Ta₂PdS₆, isolated sheet by DFT-PBEsol -> unit-cell edge length a 3.233 angstrom, cell length b 18.01 angstrom, mean nearest-neighbour distance 2.391 angstrom, thickness between the outermost atoms 3.650 angstrom, minimum first-shell distance around S 2.327 angstrom, distance from sulfur to the furthest atom in its first coordination sphere 2.587 angstrom
GaBNAs [Pmm2] by DFT-PBEsol -> unit-cell edge length a 2.585 angstrom, cell length b 3.485 angstrom, lattice constant c 5.946 angstrom, ρ 5.253 g/cc, mean nearest-neighbour distance 1.822 angstrom
Fe₆PtPd [P4/mmm] by DFT-PBEsol -> unit-cell edge length a 3.670 angstrom, lattice constant c 7.353 angstrom, ρ 10.67 g/cc, mean nearest-neighbour distance 2.595 angstrom, minimum first-shell distance around Pt 2.595 angstrom, distance from platinum to the furthest atom in its first coordination sphere 2.599 angstrom
AgCuS [Pnma] by DFT-PBEsol -> unit-cell edge length a 7.897 angstrom, cell length b 3.952 angstrom, lattice constant c 6.533 angstrom, ρ 6.629 g/cc, mean nearest-neighbour distance 2.307 angstrom [observed: AgCuS (stromeyerite, Cmcm): density 6.33 g/cm³ (calculated from X-ray cell)]
V₃GeN [Cmcm], at p = 2.5 GPa by DFT-r2SCAN -> unit-cell edge length a 3.014 angstrom, cell length b 9.970 angstrom, lattice constant c 7.711 angstrom, ρ 6.865 g/cc, mean nearest-neighbour distance 2.093 angstrom, minimum first-shell distance around Ge 2.538 angstrom
Mn₂PdZn [P4/mmm], under biaxial strain of +0.5% in the (001) plane by DFT-PBE -> unit-cell edge length a 3.180 angstrom, lattice constant c 5.775 angstrom, ρ 8.010 g/cc, mean nearest-neighbour distance 2.666 angstrom, minimum first-shell distance around Mn 2.660 angstrom, distance from manganese to the furthest atom in its first coordination sphere 3.180 angstrom
LaYO₃ [P3̄m1] by DFT (LDA) -> unit-cell edge length a 3.752 angstrom, lattice constant c 11.67 angstrom, ρ 6.442 g/cc, mean nearest-neighbour distance 2.313 angstrom, minimum first-shell distance around La 2.281 angstrom, distance from lanthanum to the furthest atom in its first coordination sphere 2.633 angstrom
Lu₂Sc₂Si₃ [P6̄m2], at p = 8 GPa by DFT-PBEsol -> unit-cell edge length a 4.360 angstrom, lattice constant c 9.430 angstrom, ρ 5.605 g/cc, mean nearest-neighbour distance 2.541 angstrom, minimum first-shell distance around Si 2.384 angstrom, distance from silicon to the furthest atom in its first coordination sphere 2.598 angstrom
CdZn₄Se₅ [R3m] by DFT-PBEsol -> unit-cell edge length a 4.041 angstrom, lattice constant c 49.84 angstrom, ρ 5.432 g/cc, mean nearest-neighbour distance 2.455 angstrom
MnPtNi₂ [Pmmm] by DFT-PBE -> unit-cell edge length a 2.697 angstrom, cell length b 3.634 angstrom, lattice constant c 5.251 angstrom, ρ 11.86 g/cc, mean nearest-neighbour distance 2.598 angstrom, minimum first-shell distance around Mn 2.605 angstrom
La₂Mn₂O₃Se₂ [I4/mmm] by DFT-r2SCAN -> unit-cell edge length a 4.110 angstrom, lattice constant c 19.15 angstrom, ρ 6.094 g/cc, mean nearest-neighbour distance 2.366 angstrom, minimum first-shell distance around Mn 2.055 angstrom, distance from manganese to the furthest atom in its first coordination sphere 2.055 angstrom [observed: a = 4.127, c = 18.806 Å (single crystal, 100 K, single-crystal X-ray diffraction)]
LiFe₂ZnAs₂ [Pmma], under biaxial strain of +1% in the (001) plane by DFT-PBEsol -> unit-cell edge length a 5.487 angstrom, cell length b 5.487 angstrom, lattice constant c 5.628 angstrom, ρ 6.543 g/cc, mean nearest-neighbour distance 2.403 angstrom, minimum first-shell distance around As 2.333 angstrom
Ga₂InAl₂N₅ [R3m], under biaxial strain of -2% in the (0001) plane by DFT (LDA) -> unit-cell edge length a 2.915 angstrom, lattice constant c 36.95 angstrom, ρ 6.929 g/cc, mean nearest-neighbour distance 2.057 angstrom, minimum first-shell distance around In 2.227 angstrom, distance from indium to the furthest atom in its first coordination sphere 2.235 angstrom
BiAlO₃ [R3m] by DFT-PBE -> unit-cell edge length a 5.421 angstrom, lattice constant c 6.803 angstrom, ρ 8.172 g/cc, mean nearest-neighbour distance 1.958 angstrom [observed: BiAlO3 (perovskite, R3c): density 8.201 g/cm³ (from unit-cell volume)]
WPtS4 [P2/m], at 0.5 GPa by r²SCAN+rVV10 -> unit-cell edge length a 5.381 angstrom, cell length b 3.406 angstrom, lattice constant c 6.184 angstrom, ρ 7.433 g/cc, mean nearest-neighbour distance 2.398 angstrom, minimum first-shell distance around W 2.382 angstrom
CdZnSe₂ [P4̄m2] by DFT-PBEsol -> unit-cell edge length a 4.124 angstrom, lattice constant c 5.920 angstrom, ρ 5.535 g/cc, mean nearest-neighbour distance 2.500 angstrom
VPdGe [P4/nmm] by DFT-r2SCAN -> unit-cell edge length a 3.670 angstrom, lattice constant c 6.618 angstrom, ρ 8.570 g/cc, mean nearest-neighbour distance 2.585 angstrom
spinel Co₃O₄, under biaxial strain of +2.4% in the (111) plane by DFT-PBEsol -> unit-cell edge length a 8.038 angstrom, ρ 6.168 g/cc, mean nearest-neighbour distance 1.907 angstrom, minimum first-shell distance around O 1.903 angstrom, distance from oxygen to the furthest atom in its first coordination sphere 1.927 angstrom, lattice strain Δd/d_0 of the (111) planes -2.394 % [observed: unstrained Co3O4 (cubic, Fd-3m): density 6.11 g/cm³ (298 K); unstrained Co3O4 (normal spinel, Fd-3m): a = 8.083 Å (powder XRD)]
MoCrB₈ [C2/m], -1.6% strain applied along the [010] axis by DFT-PBEsol -> unit-cell edge length a 7.444 angstrom, cell length b 2.843 angstrom, lattice constant c 7.419 angstrom, ρ 5.011 g/cc, mean nearest-neighbour distance 1.824 angstrom, minimum first-shell distance around B 1.736 angstrom
NbSeTe [P3m1], under biaxial strain of +2.25% in the (0001) plane by PBE+D3(BJ) -> unit-cell edge length a 3.592 angstrom, lattice constant c 25.20 angstrom, ρ 7.064 g/cc, mean nearest-neighbour distance 2.685 angstrom, minimum first-shell distance around Nb 2.603 angstrom, distance from niobium to the furthest atom in its first coordination sphere 2.806 angstrom
AgAl [R3̄m] by DFT-PBEsol -> unit-cell edge length a 2.915 angstrom, lattice constant c 13.20 angstrom, ρ 6.919 g/cc, mean nearest-neighbour distance 2.769 angstrom, minimum first-shell distance around Ag 2.769 angstrom, distance from silver to the furthest atom in its first coordination sphere 2.915 angstrom
WMoS₆ [Amm2], under biaxial strain of +4.5% in the (001) plane by rVV10 -> unit-cell edge length a 4.860 angstrom, cell length b 4.574 angstrom, lattice constant c 16.33 angstrom, ρ 4.318 g/cc, mean nearest-neighbour distance 2.277 angstrom, minimum first-shell distance around W 2.143 angstrom
TaCo₃ [R3̄m] by DFT-PBE -> unit-cell edge length a 5.154 angstrom, lattice constant c 18.74 angstrom, ρ 12.40 g/cc, mean nearest-neighbour distance 2.490 angstrom, minimum first-shell distance around Co 2.433 angstrom, distance from cobalt to the furthest atom in its first coordination sphere 2.721 angstrom [observed: a = 5.186, c = 18.87 Å (diffraction); TaCo3 (α, Cu3Au type, Pm-3m): density 12.25 g/cm³ (X-ray density, metastable phase, X-ray diffraction)]
CuBiSCl₂ [Cmcm], -3% strain applied along the [010] axis by DFT-PBE -> unit-cell edge length a 4.127 angstrom, cell length b 12.74 angstrom, lattice constant c 8.495 angstrom, ρ 5.584 g/cc, mean nearest-neighbour distance 2.561 angstrom, minimum first-shell distance around Bi 2.728 angstrom [observed: CuBiSCl2 (orthorhombic Cmcm): a = 3.978, b = 12.763, c = 8.604 Å (precession-assisted 3D electron diffraction, on the paper's own axes)]